Simulation summary

We ran r2SCAN on F2Fe2OSe2Sr2 (I4/mmm) and found that its a-axis lattice constant is 4.073 angstrom, its cell length c is 18.73 angstrom, its mass density is 5.334 g/cc, its average distance from each atom to its closest neighbor is 2.383 angstrom, its smallest first-neighbour distance of strontium is 2.478 angstrom and its d_max from Sr to its first coordination shell is 2.478 angstrom.

When ordered AlAs0.2Sb0.8 (Imm2) (external pressure of 1 GPa) is calculated with r2SCAN, the a-axis lattice constant is 4.279 angstrom, the b-axis length is 21.40 angstrom, the cell length c is 6.037 angstrom, the mass density is 4.185 g/cc, the average distance from each atom to its closest neighbor is 2.580 angstrom and the smallest first-neighbour distance of antimony is 2.643 angstrom.

We ran r2SCAN on Ge3NiSr (I4mm) and found that its a-axis lattice constant is 4.363 angstrom, its cell length c is 9.975 angstrom, its mass density is 6.371 g/cc and its average distance from each atom to its closest neighbor is 2.547 angstrom.

Measurements on C2O2Rb (C2/m) find a = 10.791, b = 6.849, c = 4.452 Å (295 K, X-ray powder diffraction, on the paper's own axes). We ran PBEsol on C2O2Rb (C2/m) and found that its a-axis lattice constant is 11.11 angstrom, its b-axis length is 6.872 angstrom, its cell length c is 4.375 angstrom, its mass density is 2.813 g/cc, its average distance from each atom to its closest neighbor is 1.570 angstrom and its lattice angle β of the conventional cell is 90.35 °.

When Cu2PdSn2 (P-6m2) is calculated with r2SCAN, the a-axis lattice constant is 4.436 angstrom, the cell length c is 5.276 angstrom, the mass density is 8.695 g/cc and the average distance from each atom to its closest neighbor is 2.562 angstrom.

Experiment gives unstrained AgAlSe2 (chalcopyrite, I-42d) a density of 5.07 g/cm³ (X-ray). We ran HSE06 on AgAlSe2 (P3m1) (ε_[1-100] = +1.5%, uniaxial) and found that its a-axis lattice constant is 3.757 angstrom, its cell length c is 7.125 angstrom, its mass density is 5.639 g/cc, its average distance from each atom to its closest neighbor is 2.544 angstrom, its smallest first-neighbour distance of selenium is 2.514 angstrom and its d_max from Se to its first coordination shell is 2.827 angstrom.

When In4BiSb3 (I4mm) (at 2 GPa) is calculated with r2SCAN, the a-axis lattice constant is 6.784 angstrom, the cell length c is 9.921 angstrom, the mass density is 7.516 g/cc, the average distance from each atom to its closest neighbor is 2.981 angstrom, the smallest first-neighbour distance of antimony is 2.971 angstrom and the d_max from Sb to its first coordination shell is 2.978 angstrom.

Experiment gives AlSi2Y2 (Immm) a = 4.05, b = 5.748, c = 8.663 Å (diffraction, on the paper's own axes). When AlSi2Y2 (Immm) is calculated with r2SCAN, the a-axis lattice constant is 4.077 angstrom, the b-axis length is 5.710 angstrom, the cell length c is 8.750 angstrom, the mass density is 4.255 g/cc, the average distance from each atom to its closest neighbor is 2.686 angstrom and the smallest first-neighbour distance of silicon is 2.403 angstrom.

We ran r2SCAN on AlTi2 (P63/mmc) and found that its a-axis lattice constant is 4.543 angstrom, its cell length c is 5.521 angstrom, its mass density is 4.129 g/cc and its average distance from each atom to its closest neighbor is 2.669 angstrom.

When LiRbS2Zn (C2/c) is calculated with r2SCAN, the a-axis lattice constant is 7.535 angstrom, the b-axis length is 11.17 angstrom, the cell length c is 6.327 angstrom, the mass density is 3.301 g/cc, the average distance from each atom to its closest neighbor is 2.582 angstrom and the lattice angle β of the conventional cell is 123.0 °.

Measurements on unstrained O6SSb2 (phase not stated) find a density of 4.89 g/cm³ (listed as specific gravity). When O6SSb2 (C2/c) (-2.25% (010) biaxial strain) is calculated with r2SCAN, the a-axis lattice constant is 12.96 angstrom, the mass density is 4.910 g/cc, the average distance from each atom to its closest neighbor is 1.702 angstrom, the smallest first-neighbour distance of antimony is 1.980 angstrom, the d_max from Sb to its first coordination shell is 2.169 angstrom and the out-of-plane strain ε_⊥ for the (010) orientation is 2.494 %.

Measurements on TiNiGe (Pnma) find a = 6.244, b = 3.747, c = 7.147 Å (powder, experimental cell quoted from ICSD 53862, on the paper's own axes). Measurements on unstrained TiNiGe (NiTiSi type, Pnma) find a density of 7.11 g/cm³ (293 K, X-ray density, X-ray diffraction). We ran r2SCAN on TiNiGe (Pnma) (-0.75% biaxial strain in the (001) plane) and found that its a-axis lattice constant is 6.181 angstrom, its b-axis length is 3.697 angstrom, its cell length c is 7.132 angstrom, its mass density is 7.303 g/cc, its average distance from each atom to its closest neighbor is 2.428 angstrom and its smallest first-neighbour distance of titanium is 2.590 angstrom.

Experimentally, unstrained LaNiO2 (infinite-layer tetragonal, P4/mmm) has a = 3.958, c = 3.363 Å (300 K, powder XRD). We ran PBEsol on infinite-layer LaNiO2 (-1.6% (001) biaxial strain) and found that its a-axis lattice constant is 3.823 angstrom, its cell length c is 3.388 angstrom, its mass density is 7.700 g/cc, its average distance from each atom to its closest neighbor is 2.072 angstrom, its smallest first-neighbour distance of nickel is 1.911 angstrom and its d_max from Ni to its first coordination shell is 1.911 angstrom.

We ran r2SCAN on Al2MgO6Sn (R3) (+1.5% (0001) biaxial strain) and found that its a-axis lattice constant is 5.086 angstrom, its cell length c is 13.28 angstrom, its mass density is 4.905 g/cc, its average distance from each atom to its closest neighbor is 1.918 angstrom, its smallest first-neighbour distance of magnesium is 2.059 angstrom and its d_max from Mg to its first coordination shell is 2.162 angstrom.

We ran r2SCAN on ordered MgS0.5Se0.5 (I-42d) and found that its a-axis lattice constant is 5.798 angstrom, its cell length c is 11.57 angstrom, its mass density is 2.726 g/cc and its average distance from each atom to its closest neighbor is 2.483 angstrom.

We ran r2SCAN on Al2BaPt (R-3m) and found that its a-axis lattice constant is 4.335 angstrom, its cell length c is 18.36 angstrom, its mass density is 6.440 g/cc and its average distance from each atom to its closest neighbor is 2.804 angstrom.

When unstrained MnN (I4/mmm) is measured, a = 2.994, c = 4.175 Å (synchrotron powder X-ray diffraction). We ran r2SCAN on theta-MnN (I4/mmm) (+1.6% (001) biaxial strain) and found that its a-axis lattice constant is 3.024 angstrom, its cell length c is 4.113 angstrom, its mass density is 6.088 g/cc, its average distance from each atom to its closest neighbor is 2.056 angstrom, its smallest first-neighbour distance of manganese is 2.056 angstrom and its d_max from Mn to its first coordination shell is 2.138 angstrom.

We ran r2SCAN on InN4Sc2Y (Cmmm) (+1% (001) biaxial strain) and found that its a-axis lattice constant is 6.584 angstrom, its b-axis length is 9.473 angstrom, its cell length c is 3.284 angstrom, its mass density is 5.670 g/cc, its average distance from each atom to its closest neighbor is 2.320 angstrom and its smallest first-neighbour distance of scandium is 2.325 angstrom.

We ran r2SCAN on Hf2ZnN (R-3m) (-2.4% biaxial strain in the (0001) plane) and found that its a-axis lattice constant is 3.137 angstrom, its cell length c is 21.05 angstrom, its mass density is 12.11 g/cc, its average distance from each atom to its closest neighbor is 2.383 angstrom, its smallest first-neighbour distance of nitrogen is 2.222 angstrom and its d_max from N to its first coordination shell is 2.222 angstrom.

When In4LuSc3 (I4/mmm) is calculated with r2SCAN, the a-axis lattice constant is 6.546 angstrom, the cell length c is 8.541 angstrom, the mass density is 6.979 g/cc and the average distance from each atom to its closest neighbor is 3.149 angstrom.

We ran r2SCAN on BaLa2Se3 (P-3m1) and found that its a-axis lattice constant is 4.407 angstrom, its cell length c is 10.97 angstrom, its mass density is 5.869 g/cc and its average distance from each atom to its closest neighbor is 3.100 angstrom.

When Cu2NbSi4Ti (P4mm) is calculated with r2SCAN, the a-axis lattice constant is 3.564 angstrom, the cell length c is 8.677 angstrom, the mass density is 5.728 g/cc and the average distance from each atom to its closest neighbor is 2.485 angstrom.

We ran r2SCAN on Cs3NaMoWO8 (P3m1) (+1% biaxial strain in the (0001) plane) and found that its a-axis lattice constant is 6.413 angstrom, its cell length c is 8.227 angstrom, its mass density is 4.701 g/cc, its average distance from each atom to its closest neighbor is 2.095 angstrom, its smallest first-neighbour distance of molybdenum is 1.754 angstrom and its d_max from Mo to its first coordination shell is 1.780 angstrom.

We ran r2SCAN on CoGa2 (P4/mmm) (-1% biaxial strain in the (110) plane) and found that its a-axis lattice constant is 4.087 angstrom, its cell length c is 2.598 angstrom, its mass density is 7.593 g/cc, its average distance from each atom to its closest neighbor is 2.421 angstrom, its smallest first-neighbour distance of cobalt is 2.421 angstrom and its d_max from Co to its first coordination shell is 2.598 angstrom.

When TiAlO3 (R-3) is calculated with r2SCAN, the a-axis lattice constant is 4.895 angstrom, the cell length c is 13.76 angstrom, the mass density is 4.287 g/cc and the average distance from each atom to its closest neighbor is 1.886 angstrom.

When CoNi2Al3 (P4/mmm) is calculated with r2SCAN, the a-axis lattice constant is 2.821 angstrom, the cell length c is 8.723 angstrom, the mass density is 6.154 g/cc and the average distance from each atom to its closest neighbor is 2.464 angstrom.

When HfSSe (P3m1) (-1.5% (0001) biaxial strain) is calculated with r²SCAN+D3(BJ), the a-axis lattice constant is 3.626 angstrom, the cell length c is 6.076 angstrom, the mass density is 6.949 g/cc, the average distance from each atom to its closest neighbor is 2.565 angstrom, the smallest first-neighbour distance of selenium is 2.650 angstrom and the d_max from Se to its first coordination shell is 2.650 angstrom.

When ordered Sc0.75Al0.25N (Pm-3m) is calculated with HSE06, the a-axis lattice constant is 4.411 angstrom, the mass density is 4.216 g/cc, the average distance from each atom to its closest neighbor is 2.205 angstrom, the smallest first-neighbour distance of nitrogen is 2.205 angstrom and the d_max from N to its first coordination shell is 2.205 angstrom.

As measured, unstrained SiP (Cmc21) has a density of 2.4 g/cm³ (powder). We ran rev-vdW-DF2 on SiP (R3m) (+1% uniaxial strain along [1-100]) and found that its a-axis lattice constant is 3.554 angstrom, its cell length c is 22.71 angstrom, its mass density is 2.383 g/cc, its average distance from each atom to its closest neighbor is 2.282 angstrom, its smallest first-neighbour distance of silicon is 2.282 angstrom and its d_max from Si to its first coordination shell is 2.371 angstrom.

When NaLiAu2Pb2Te4 (P2) is calculated with HSE06, the a-axis lattice constant is 7.799 angstrom, the b-axis length is 4.961 angstrom, the cell length c is 8.185 angstrom, the mass density is 7.184 g/cc, the average distance from each atom to its closest neighbor is 2.795 angstrom and the lattice angle β of the conventional cell is 100.1 °.

We ran r2SCAN on HfLaNbO6 (P-31c) (+1% (0001) biaxial strain) and found that its a-axis lattice constant is 5.447 angstrom, its cell length c is 10.10 angstrom, its mass density is 6.478 g/cc, its average distance from each atom to its closest neighbor is 2.061 angstrom, its smallest first-neighbour distance of hafnium is 2.085 angstrom and its d_max from Hf to its first coordination shell is 2.085 angstrom.

Measurements on H2CdO2 (Cm) find b = 10.223 Å (X-ray diffraction, on the paper's own axes). Measurements on unstrained H2CdO2 (γ, monoclinic Im, Cm) find a density of 4.81 g/cm³ (powder, directly measured density, not X-ray). When H2CdO2 (Cm) (+1% biaxial strain in the (001) plane) is calculated with r2SCAN, the a-axis lattice constant is 6.640 angstrom, the b-axis length is 10.33 angstrom, the cell length c is 3.419 angstrom, the mass density is 4.837 g/cc, the average distance from each atom to its closest neighbor is 1.230 angstrom and the smallest first-neighbour distance of cadmium is 2.258 angstrom.